Computed values

## hexagonal BaTiO$_{3}$ (#194)
r²SCAN results
ρ$_{calc}$: 5.86 g/cm3
energy above the lowest-energy combination of other phases: 8 meV atom⁻¹
cohesive energy: 6.44 eV/atom
lab value: density = 5.806 g/cm³ (hexagonal)

## Cs$_{3}$KLi$_{2}$(PO$_{4}$)$_{2}$ (#11)
r²SCAN results
B$_{0}$: 30 GPa

## Ca2NiIrO6 (P21/c)
r²SCAN+U results
maximum on-site magnetic moment: 1.66 μ_B
μ$_{0M}$: 0.00 T
energy by which FM order is favored over the best competing order: -50 meV per magnetic atom

## Ni$_{7}$O$_{8}$ (#225)
HSE results
maximum on-site magnetic moment: 1.68 μ_B
μ$_{0M}$: 0.00 T
energy by which FM order is favored over the best competing order: -101 meV per magnetic atom

## Sc10RuRhPd6CuHg (P4mm)
r²SCAN results
formation enthalpy: -0.8 eV/atom

## Co$_{6}$Zn$_{2}$CN (#123)
r²SCAN results
shear modulus G: 102 GPa
Young's modulus of elasticity: 265 GPa

## CaBr$_{2}$ (#205)
r²SCAN+rVV10 results
cell volume per atom: 30 A^3/atom
lab value: CaBr2 (Pnnm): volume = 32.74 Å³/atom (diffraction)

## Te15SeO48 (R-3), (2-1-13) surface
r²SCAN results
remark: may be polar
surface energy per unit area: 1.6 J/m^2